Computed values

Calculations on Ti$_{6}$CSe$_{2}$ [C2/m] ((001) plane strained biaxially by -2.4%) with DFT (r2SCAN) yield a lattice constant a of 9.967 Å, a lattice constant b of 3.225 Å, a lattice constant c of 8.115 Å, a density of 5.821 g/cm³, a mean distance to the nearest neighbour of 2.308 Å and a shortest distance from Ti to its first shell of neighbours of 2.115 Å.

Calculations on TiNb$_{3}$CN$_{3}$ [P3m1] ((0001) plane strained biaxially by -0.8%) with DFT (r2SCAN) yield a lattice constant a of 3.027 Å, a lattice constant c of 10.75 Å, a density of 7.409 g/cm³, a mean distance to the nearest neighbour of 2.175 Å, a shortest distance from Ti to its first shell of neighbours of 2.093 Å and a longest distance from Ti to its first shell of neighbours of 2.245 Å.

Calculations on HfV$_{3}$O$_{6}$ [R$\bar{3}$] ((0001) plane strained biaxially by -2.4%) with hybrid DFT (HSE06) yield a lattice constant a of 7.553 Å, a lattice constant c of 13.85 Å, a density of 6.221 g/cm³, a mean distance to the nearest neighbour of 1.889 Å, a shortest distance from V to its first shell of neighbours of 1.851 Å and a longest distance from V to its first shell of neighbours of 2.203 Å.

Calculations on C$_{10}$H$_{24}$Cu$_{2}$N$_{4}$O$_{8}$ [P$\bar{1}$] (under 2 GPa) with r²SCAN+D3(BJ) (remark: not the ground state) yield a lattice constant a of 5.909 Å, a density of 2.070 g/cm³, a mean distance to the nearest neighbour of 1.179 Å, a shortest distance from O to its first shell of neighbours of 1.226 Å, a longest distance from O to its first shell of neighbours of 1.418 Å and a change in volume of -8.302 %.

Calculations on C10H6O6 [C2/c] (at 3 GPa) with HSE06+D3 yield a lattice constant a of 12.41 Å, a lattice constant b of 6.379 Å, a lattice constant c of 9.853 Å, a density of 1.909 g/cm³, a mean distance to the nearest neighbour of 1.169 Å and a shortest distance from H to its first shell of neighbours of 1.014 Å. When C10H6O6 (C2/c) is measured, a = 13.226, b = 6.747, c = 10.358 Å (296 K, X-ray diffraction, on the paper's own axes).

Calculations on CClN [Imm2] with r²SCAN+D3(BJ) (remark: doubtful) yield a lattice constant a of 3.807 Å and a lattice constant b of 6.024 Å.

Calculations on Hf$_{4}$BP$_{3}$ [Pm$\bar{3}$m] (under 4.5 GPa) with DFT (r2SCAN) yield a lattice constant a of 5.087 Å, a density of 10.32 g/cm³, a mean distance to the nearest neighbour of 2.543 Å, a shortest distance from P to its first shell of neighbours of 2.543 Å, a longest distance from P to its first shell of neighbours of 2.543 Å and a change in volume of -2.627 %.

With hybrid DFT (HSE06), we obtain for K$_{3}$AlF$_{6}$ [Fm$\bar{3}$m] (Fm-3m starting geometry) a lattice constant a of 8.621 Å, a density of 2.678 g/cm³, a mean distance to the nearest neighbour of 2.132 Å and a shortest distance from Al to another atom of 1.813 Å.

Calculations on LaIrGa$_{2}$ [Cmcm] with DFT (r2SCAN) yield a lattice constant a of 4.340 Å, a lattice constant b of 18.10 Å, a lattice constant c of 4.260 Å, a density of 9.339 g/cm³ and a mean distance to the nearest neighbour of 2.696 Å.

Calculations on Cu$_{4}$BeZnGe$_{2}$Se$_{6}$Te$_{2}$ [Pm] ((001) plane strained biaxially by -0.8%) with DFT (r2SCAN) yield a lattice constant a of 6.890 Å, a lattice constant b of 7.813 Å, a lattice constant c of 6.990 Å, a density of 5.647 g/cm³, a mean distance to the nearest neighbour of 2.385 Å and a shortest distance from Cu to its first shell of neighbours of 2.382 Å.

With DFT-PBEsol, we obtain for Ca [I4/mmm] a lattice constant a of 4.426 Å, a lattice constant c of 4.125 Å, a density of 1.647 g/cm³ and a mean distance to the nearest neighbour of 3.748 Å. Measurements on Ca (α fcc, Fm-3m) find a density of 1550 kg/m³ (298 K).

Calculations on ScNbMnFe [P4$_{2}$/mmc] with DFT-PBEsol yield a lattice constant a of 4.313 Å, a lattice constant c of 6.067 Å, a density of 7.317 g/cm³, a mean distance to the nearest neighbour of 2.636 Å, a shortest distance from Mn to its first shell of neighbours of 2.636 Å and a longest distance from Mn to its first shell of neighbours of 2.636 Å.

With DFT (r2SCAN), we obtain for Si$_{4}$CSn$_{3}$ [Cm] (under 0.5 GPa) a lattice constant a of 12.83 Å, a lattice constant b of 3.929 Å, a lattice constant c of 6.952 Å, a density of 4.610 g/cm³, a mean distance to the nearest neighbour of 2.244 Å and a shortest distance from C to its first shell of neighbours of 1.902 Å.

With DFT (r2SCAN), we obtain for ordered Sc$_{0.125}$Al$_{0.75}$Ga$_{0.125}$N [P3m1] a lattice constant a of 3.157 Å, a lattice constant c of 20.39 Å, a density of 3.666 g/cm³, a mean distance to the nearest neighbour of 1.906 Å, a shortest distance from Sc to its first shell of neighbours of 2.000 Å and a longest distance from Sc to its first shell of neighbours of 2.158 Å.

With HSE06+D3, we obtain for CaAt$_{2}$ [P$\bar{3}$m1] ((0001) plane strained biaxially by +2%) a lattice constant a of 4.681 Å, a lattice constant c of 7.247 Å, a density of 5.555 g/cm³, a mean distance to the nearest neighbour of 3.253 Å, a shortest distance from At to its first shell of neighbours of 3.253 Å and a longest distance from At to its first shell of neighbours of 3.253 Å.

Calculations on C$_{6}$Br$_{8}$O$_{4}$ [P$\bar{1}$] (under 3 GPa) with HSE06+D3 yield a lattice constant a of 5.893 Å, a lattice constant b of 6.008 Å, a lattice constant c of 10.33 Å, a density of 3.827 g/cm³, a mean distance to the nearest neighbour of 1.568 Å and a mean distance from the Br site to its first shell of neighbours of 1.908 Å.

With DFT (r2SCAN), we obtain for Si$_{3}$Ge$_{4}$ [C2/m] (under 1 GPa) a lattice constant a of 12.99 Å, a lattice constant b of 3.920 Å, a lattice constant c of 11.74 Å, a density of 4.183 g/cm³, a mean distance to the nearest neighbour of 2.382 Å and a shortest distance from Si to its first shell of neighbours of 2.341 Å.

Calculations on LuNiP$_{2}$ [Cmmm] with DFT-PBE yield a lattice constant a of 5.419 Å, a lattice constant b of 17.86 Å and a lattice constant c of 7.517 Å.

With DFT (r2SCAN), we obtain for Nb$_{4}$ZnC$_{2}$As [P$\bar{6}$m2] a lattice constant a of 3.251 Å, a lattice constant c of 12.63 Å, a density of 7.697 g/cm³ and a mean distance to the nearest neighbour of 2.334 Å.

Calculations on BaHfSb$_{2}$O$_{8}$ [C2/m] with hybrid DFT (HSE06) yield a lattice constant a of 8.876 Å, a lattice constant b of 5.927 Å, a lattice constant c of 8.000 Å, a density of 5.427 g/cm³, a mean distance to the nearest neighbour of 1.951 Å and a β of the conventional cell of 92.11 °.

With r²SCAN+D3(BJ), we obtain for CS$_{2}$ [Cmce] (under 4 GPa) a lattice constant a of 5.598 Å, a lattice constant b of 5.018 Å, a lattice constant c of 8.494 Å, a density of 2.119 g/cm³, a mean distance to the nearest neighbour of 1.548 Å and a mean distance from the S site to its first shell of neighbours of 1.548 Å. When CS2 (phase not stated) at ambient pressure is measured, the density is 1.5539 g/cm³ (157.5 K).

With r²SCAN+D3(BJ), we obtain for BiAs$_{7}$S$_{12}$ [Pm] a lattice constant a of 11.00 Å, a lattice constant b of 3.586 Å, a lattice constant c of 11.35 Å, a density of 4.148 g/cm³, a mean distance to the nearest neighbour of 2.315 Å and a β of the conventional cell of 90.86 °.

With r²SCAN+D3(BJ), we obtain for C$_{5}$H$_{10}$N$_{2}$Te$_{2}$ [C2/c] a lattice constant a of 10.62 Å, a lattice constant b of 9.785 Å, a lattice constant c of 7.834 Å, a density of 2.882 g/cm³, a mean distance to the nearest neighbour of 1.244 Å and a β of the conventional cell of 90.78 °.

Calculations on ThCr2Si2-type BaPd2As2 [I4/mmm] with DFT-PBEsol yield a lattice constant a of 4.444 Å, a lattice constant c of 10.43 Å, a density of 8.065 g/cm³, a mean distance to the nearest neighbour of 2.724 Å, a shortest distance from Ba to its first shell of neighbours of 3.423 Å and a longest distance from Ba to its first shell of neighbours of 3.856 Å. When it is measured, a = 4.486, c = 10.315 Å (high-temperature form, ThCr2Si2 type).

With hybrid DFT (HSE06), we obtain for Cu$_{2}$CdSiTe$_{4}$ [Ama2] a lattice constant a of 8.626 Å, a lattice constant b of 8.662 Å, a lattice constant c of 12.18 Å, a density of 5.680 g/cm³, a mean distance to the nearest neighbour of 2.589 Å and a shortest distance from Si to its first shell of neighbours of 2.536 Å. In experiments on Cu2CdSiTe4 (tetragonal, I-42m), the density is 5.8811 g/cm³ (calculated from X-ray cell).

Calculations on weberite Na$_{2}$NiCrF$_{7}$ ((001) plane strained biaxially by -1.5%) with DFT (r2SCAN) yield a lattice constant a of 7.033 Å, a lattice constant b of 10.04 Å, a lattice constant c of 7.470 Å, a density of 3.646 g/cm³, a mean distance to the nearest neighbour of 1.986 Å and a shortest distance from Cr to its first shell of neighbours of 1.900 Å. Measurements on Na2NiCrF7 (Imma) find a = 7.183, b = 10.224, c = 7.414 Å (diffraction, on the paper's own axes).

Calculations on WPd$_{4}$ [R$\bar{3}$m] with DFT (r2SCAN) yield a lattice constant a of 2.773 Å, a lattice constant c of 33.90 Å, a density of 13.45 g/cm³ and a mean distance to the nearest neighbour of 2.745 Å.

Calculations on CuMn$_{2}$O$_{4}$ [Fd$\bar{3}$m] (FM configuration) with DFT-PBEsol yield a lattice constant a of 8.137 Å, a density of 5.854 g/cm³ and a mean distance to the nearest neighbour of 1.935 Å. Measurements on CuMn2O4 (Fd-3m) find a density of 5.27 g/cm³. Measurements on CuMn2O4 (spinel, Fd-3m) find a = 8.33 Å (298 K).

With hybrid DFT (HSE06), we obtain for CdF$_{2}$ [Pnma] ((010) plane strained biaxially by +2%) a lattice constant a of 5.965 Å, a lattice constant b of 3.572 Å, a lattice constant c of 7.192 Å, a density of 6.520 g/cm³, a mean distance to the nearest neighbour of 2.329 Å and a shortest distance from F to its first shell of neighbours of 2.327 Å. In the lab, unstrained CdF2 (Fm-3m) shows a density of 6.33 g/cm³ (298 K).

With DFT-PBEsol, we obtain for Sc$_{6}$IrCo$_{5}$ [Cmmm] a lattice constant a of 4.382 Å, a lattice constant b of 13.14 Å, a lattice constant c of 6.186 Å, a density of 7.055 g/cm³, a mean distance to the nearest neighbour of 2.661 Å and a shortest distance from Sc to its first shell of neighbours of 2.654 Å.

Calculations on ordered Ti$_{2}$Sn$_{0.5}$Si$_{0.5}$C [P$\bar{6}$m2] (uniaxial [11$\bar{2}$0] strain of -0.5%) with DFT (r2SCAN) yield a lattice constant a of 3.110 Å, a lattice constant c of 13.25 Å, a density of 5.437 g/cm³, a mean distance to the nearest neighbour of 2.294 Å, a shortest distance from Sn to its first shell of neighbours of 2.947 Å and a longest distance from Sn to its first shell of neighbours of 3.110 Å.

With DFT (r2SCAN), we obtain for Ge$_{2}$Si$_{7}$C [Imm2] a lattice constant a of 3.715 Å, a lattice constant b of 3.753 Å, a lattice constant c of 26.50 Å, a density of 3.181 g/cm³, a mean distance to the nearest neighbour of 2.260 Å and a shortest distance from Ge to its first shell of neighbours of 2.175 Å.